Calculated properties

crystal; space group; case; theory; remark; result; measured
ReWB₈; P6̄m2; -; DFT (r2SCAN); -; magnetization M 0.00 μB per atom; -
BeHgTe₂; I4̄2d; carriers: holes; a model fitted to full electron-phonon transport (PBEsol, on bands fitted to HSE06's, with spin-orbit coupling); -; p-type PF_max (averaged over directions, model fitted to full electron-phonon matrix elements) 17 μW/(cm K²); -
BeTe; P6₃mc; temperature: 300; DFT (r2SCAN); -; "r2SCAN-BTE phonon thermal conductivity at room temperature, maximised over all directions 58.95 W/(m·K); average LTC at room temperature excluding isotope scattering, from r2SCAN Boltzmann transport calculations 102.00 W/(m·K); four-phonon scattering rate of heat-carrying phonons normalized to their total rate at room temperature (Boltzmann equation, r2SCAN functional) 9.7 %; cutoff MFP giving half of the total lattice thermal conductivity at room temperature by the BTE with the r2SCAN meta-GGA 140.0 nm; BTE-calculated LTC along the a axis at room temperature using r2SCAN 58.95 W/(m·K); BTE-calculated b-direction phonon thermal conductivity κph at room temperature in r2SCAN 58.95 W/(m·K)"; -
ZrMo2O8; C2/m; wavelength: 213, thickness: 1000, diameter: 30, bias: 2, gap: HSE06, bands: semilocal; AMSET (on r2SCAN's bands); -; "μe in the photodiode 13.6 cm² V⁻¹ s⁻¹; mobility μp of holes in the photodiode material 2.9 cm² V⁻¹ s⁻¹"; -
InMgAsSe; R3m; -; hybrid DFT (HSE06); -; computed energy gap 1.29 eV; -
cubic perovskite SrLiH₃; -; -; DFT (r2SCAN); -; r2SCAN electronic dielectric constant 4.29; -
Ru₄Si₃; Pnma; -; DFT (r2SCAN); -; magnetization M 0.00 μB per atom; -
In₂TeO₆(110) slab; P4₂/mnm; -; DFT (r2SCAN); -; E_surf 1.26 J m-2; -
Ti₄Be₄Pb₂Ba₃O₁₇; C2; -; DFT (r2SCAN); -; "ρ 6.20 g/cm^3; E_compound − E_competing phases 63 meV atom⁻¹; cohesive energy (E_coh) 6.07 eV/atom"; -
PdTl₂As₄Se₆S₂(110) slab; C2/m; -; r2SCAN+rVV10; -; E_surf 0.18 J m-2; -
Na2TlCl5; Cmcm; -; HSEsol; -; formation energy -1.35 eV/atom; -
YAsO₃; P2₁/c; -; DFT (r2SCAN); -; "ρ 5.27 g/cm^3; E_compound − E_competing phases 2 meV atom⁻¹; cohesive energy (E_coh) 5.76 eV/atom"; -
Be₂Ta₄C₅; P3̄m1; -; DFT (r2SCAN); -; "minimum plasma frequency over all directions 2.28 eV; highest Drude plasma frequency along any direction 5.97 eV; ρ × λ 13.3 10⁻¹⁶ Ω m²; ρλ along the best axis 9.9 10⁻¹⁶ Ω m²; resistivity–mean free path product along the least favorable axis 45.5 10⁻¹⁶ Ω m²; rms group velocity of electrons at the Fermi energy 6.40 10⁵ m/s"; -
ErCsO₂; I4̄2d; -; DFT (r2SCAN); 4f moments left out; magnetization M 0.00 μB per atom; -
PdAg₂O₃(101̄1) slab; R3c; -; DFT (r2SCAN); may be polar; E_surf 0.85 J m-2; -
AlN; P3m1; no spin; DFT (r2SCAN); -; computed smallest direct gap 4.49 eV; AlN (F-43m): smallest direct gap = 5.93 eV (film, spectroscopic ellipsometry)
ordered BeTe₀.₅Se₀.₅; I4̄2d; -; HSE06+D3; -; computed energy gap 2.82 eV; -
CuTeCl₅; P4/n; -; r2SCAN+U+rVV10; -; bulk elastic modulus 18 GPa; -
PtMgO₃; R3̄; -; DFT (r2SCAN); -; volume per atom 10.8 A^3/atom; -
2H-AlCuO₂; -; temperature: 300; DFT (r2SCAN); -; κL along c at room temperature (r2SCAN-BTE) 80.10 W/(m·K); AlCuO2 (delafossite, R-3m): thermal conductivity = 3.5 W/(m K) (298 K)
Se₂S; C2; -; strained cells' levels (r2SCAN, without spin-orbit coupling); -; CBM deformation potential E_def 3.7 eV; -
ordered CdSe₁.₅S₀.₅; P2₁; temperature: 600, bands: hse06, carriers: holes, doping: 19; AMSET without the carriers' screening of phonons (r2SCAN's bands fitted to HSE06's, with spin-orbit coupling); -; "AMSET-calculated hole mobility μh at 600 K 17 cm² V⁻¹ s⁻¹; hole mobility μh at 600 K along the second-highest-mobility axis (AMSET) 17 cm² V⁻¹ s⁻¹; ratio of POP to total scattering rate for holes in the pristine crystal at T = 600 K 98 %; inverse hole lifetime due to polar phonons in the impurity-free crystal at 600 K 186.4 per ps; μh (p = 10¹⁹ cm⁻³, 600 K, AMSET) 16 cm² V⁻¹ s⁻¹; σ (p = 10¹⁹ cm⁻³, 600 K, AMSET) 26 S/cm"; -
AlTlO₃; P6₃/mmc; -; DFT (r2SCAN); -; "ρ 7.98 g/cm^3; E_compound − E_competing phases 93 meV atom⁻¹; cohesive energy (E_coh) 4.79 eV/atom"; -
SmAl2C2; Pnma; -; DFT (r2SCAN); -; "ratio of the second-largest to the largest principal plasma energy 0.77; fraction of incident solar radiation absorbed by a flat surface 59 %; visible light transmittance of a film 200 nm thick 3 %; −ε′/ε″ (555 nm) 0.00; reflectance at 555 nm 25 %; reflectivity difference ΔR between polarisations at λ = 555 nm 4 points"; -